DFT results

- Sc2Al3BN6 in P3m1: MACE-MPA-0 (machine-learned potential) V/N 11.2 Å3/atom
- orthorhombic Au3In5Sn3Sb in Amm2: DFT-PBEsol V/N 25.5 Å3/atom
- hexagonal PbBeS2 in P-6m2: DFT (LDA) (remark: doubtful) electron effective mass m* 1.27 m₀
- tetragonal B2NP in P-4m2: WC V/N 8.6 Å3/atom
- monoclinic Y2NiTiO6 in P2_1/c: PBE+U unit-cell parameter a 5.308 Å, unit-cell parameter b 5.638 Å, c lattice constant 9.272 Å, angle β between the conventional lattice vectors a and c 124.2 degrees [measured: a = 5.267, b = 5.602 Å (293 K, synchrotron powder XRD, on the paper's own axes)]
- hexagonal tungsten phosphide in P6_3mc: rev-vdW-DF2 V/N 16.3 Å3/atom [measured: WP (Pnma): volume = 14.39 Å³/atom (diffraction)]
- monoclinic Ag2CuSn in Pm, +2.4% biaxial strain in the (001) plane: DFT-r2SCAN (remark: doubtful) strain energy 5.025 meV atom⁻¹
- tetragonal Gd2TiAlO6 in P4/mmm: SevenNet-l3i5 (machine-learned potential) arithmetic mean of the Voigt and Reuss shear moduli 84.67 GPa, VRH Young's modulus 222.3 GPa, elastic stiffness coefficient c11 316.1 GPa, elastic stiffness coefficient c12 158.6 GPa, elastic stiffness coefficient c13 118.3 GPa, elastic stiffness coefficient c33 357.7 GPa
- tetragonal IrRhAl2 in P4/mmm, -1% biaxial strain in the (001) plane: PET-OMat-S (machine-learned potential) lowest zone-centre optic mode frequency (negative when imaginary) 118.8 1/cm
- GaP in P-6m2: DFT-PBE V/N 18.0 Å3/atom [measured: GaP (F-43m): volume = 20.24 Å³/atom (diffraction)]
- rhombohedral ordered GaTe0.5Se0.5 in R3m, -2.4% biaxial strain in the (0001) plane: r²SCAN+D3(BJ) unit-cell parameter a 3.827 Å, c lattice constant 25.10 Å, theoretical density 5.413 g/cm³, mean nearest-neighbour distance 2.480 Å, smallest first-neighbour distance of selenium 2.482 Å, largest Se–ligand distance in the first coordination shell 2.482 Å
- tetragonal ReMoO6 in P4/mmm, at 2.5 GPa: MS2 V/N 13.4 Å3/atom
- ReCoP in Pnma: DFT-PBE unit-cell parameter a 5.626 Å, unit-cell parameter b 3.794 Å, c lattice constant 6.709 Å, theoretical density 12.81 g/cm³, mean nearest-neighbour distance 2.221 Å, smallest first-neighbour distance of phosphorus 2.163 Å
- trigonal selenium in P3_121: DFT (LDA) calculated band gap 0.20 eV [measured: band gap = 1.74 eV (hexagonal, 300 K, direct)]
- tetragonal Ni4Ge8Si in I4_1/a: DFT-PBE net magnetization 0.00 μB/atom
- cubic Sn2LaNbO6 in Fm-3m: DFT-PBEsol V/N 15.6 Å3/atom
- hexagonal ordered Sn0.5Ge0.5 in P6_3mc, at 6 GPa: DFT-r2SCAN (remark: doubtful: so small a gap may close between the k-points) calculated band gap 0.05 eV
- monoclinic gadolinium oxide in C2/m, -3.6% biaxial strain in the (001) plane: DFT-PBEsol largest Gd–ligand distance in the first coordination shell 2.672 Å, perpendicular strain ε_⊥ along the (001) normal 2.467 %
- tetragonal ZrSiC2 in P4/mmm: DFT-PBEsol electronic density of states near the Fermi level (within about 0.2 eV) 0.206 states/eV per atom, Fermi-surface average of v_F 6.965 10⁵ m/s, arithmetic mean of the Voigt and Reuss shear moduli 133.7 GPa, VRH Young's modulus 329.4 GPa, elastic stiffness coefficient c11 477.4 GPa, elastic stiffness coefficient c12 62.16 GPa
- GeBi2Te4, two-dimensional crystal, +1% biaxial strain in its plane: HSE06@PBE calculated lowest direct band-gap energy E_dir 1.436 eV
- FePt2Ni in P4/mmm, +3% biaxial strain in the (110) plane: EAM (force field) strain energy 19.11 meV atom⁻¹, mean in-plane stress σ_∥ (positive = tensile) 8.086 GPa
- orthorhombic barium iron niobate in Amm2, -1.6% biaxial strain in the (001) plane: DFT-PBE largest Nb–ligand distance in the first coordination shell 2.012 Å, perpendicular strain ε_⊥ along the (001) normal 0.795 %
- La2FeAlO6 in P4/mmm, at 5 GPa: DFT-PBEsol unit-cell parameter a 3.749 Å, c lattice constant 7.550 Å, theoretical density 7.145 g/cm³, mean nearest-neighbour distance 2.026 Å, smallest first-neighbour distance of aluminum 1.862 Å, largest Al–ligand distance in the first coordination shell 1.875 Å
- bismuth tellurochloride, two-dimensional crystal, -1.6% uniaxial strain along a shortest lattice vector: PBE+D3 (remark: without LO-TO splitting) top zone-centre optical mode 192 1/cm
- O3-NaCoO2 in R-3m, -3% uniaxial strain along [0001]: DFT-PBEsol (remark: without LO-TO splitting) top zone-centre optical mode 585 1/cm [measured: unstrained NaCoO2 (R-3m): highest zone-centre phonon = 586 cm⁻¹ (powder, Raman scattering)]
- tetragonal ordered In0.5Al0.5P in P-4m2, +1.6% uniaxial strain along [001]: PET-OMat-S+D3(BJ) (machine-learned potential) V/N 22.8 Å3/atom
- trigonal Ga3PAs2 in P3m1, -1.5% biaxial strain in the (0001) plane: DFT-PBE V/N 22.2 Å3/atom
- InGaAsSb in Pm, -1.5% biaxial strain in the (010) plane: DFT-PBEsol largest As–ligand distance in the first coordination shell 2.638 Å, perpendicular strain ε_⊥ along the (010) normal 1.159 %
- wurtzite magnesium oxide, at 3 GPa: DFT-PBEsol (remark: without LO-TO splitting) top zone-centre optical mode 553 1/cm [measured: MgO (rocksalt, Fm-3m) at ambient pressure: highest zone-centre phonon = 396.5 cm⁻¹ (single crystal, 295 K, infrared reflectance)]
- antipolar orthorhombic zirconia: DFT-r2SCAN (remark: doubtful: it includes the strain energy of another functional's geometry) ΔE vs. fluorite phase -47.06 meV atom⁻¹
- rhombohedral Mg4Zn3O7 in R-3m: DFT-r2SCAN direction-averaged hole mass m_h (harmonic mean) 1.296 m₀
- Sc3InN4 in C2/m: HSE03 calculated lowest direct band-gap energy E_dir 2.284 eV